Computed values

compound; space group; system; theory; remark; result; experiment
hexagonal Mg2Si; P-62m; -; PET-MAD-S 1.6 (machine-learned potential); -; volume 19 Å^3/atom; Mg2Si (Fm-3m): volume 21.22 Å³/atom (diffraction)
rhombohedral Cd4NaP3; R-3m; (11-20) surface, 6.5 Å film; DFT-PBEsol; -; calculated band gap 0.0 eV; Cd4NaP3 (R-3m): band gap 1.0 eV (nanostructure, diffuse reflectance)
MnFeB2; Amm2; -; r²SCAN+rVV10; -; magnetization M 1.1 μ_B/atom; MnFeB2 (alloy, Pnma): saturation moment per atom 0.6816 μB (magnetometry)
cubic W; Pm-3n; substitutional Cu atom (Cu(W)) (12-fold site), 1 in 32; PET-OMat-S (machine-learned potential); -; substitution energy E_sub 1.1 eV; -
cubic CeO2; -; neutral Ce self-interstitial (Ce(i)), 24-atom cell; DFT-PBEsol; -; greatest distance moved by any host atom 0.152 Å; -
orthorhombic HfO4Sn; Pnc2; -; TPSS; doubtful: it includes the strain energy of another functional's geometry; heat of formation -2.6 eV per atom; -
orthorhombic Ba2GaIn3Mg4; C222; Zn incorporated on the In sublattice (Zn(In)) (4-fold site), 1 in 9; DFT-PBEsol; -; "length of lattice vector a 7.093 Å; b-axis length 6.723 Å; cell length c 11.67 Å; mean dopant-site bond length (CN = 4) 2.766 Å; change in average atomic volume -1.302 %"; -
In4GaPSb4; Cm; neutral Sb-on-In antisite (site 1 of 4), 30-atom cell; DFT-r2SCAN; -; "calculated widest gap in the density of states around EF 0.466 eV; calculated energy separation between the highest filled and lowest empty states 0.466 eV"; -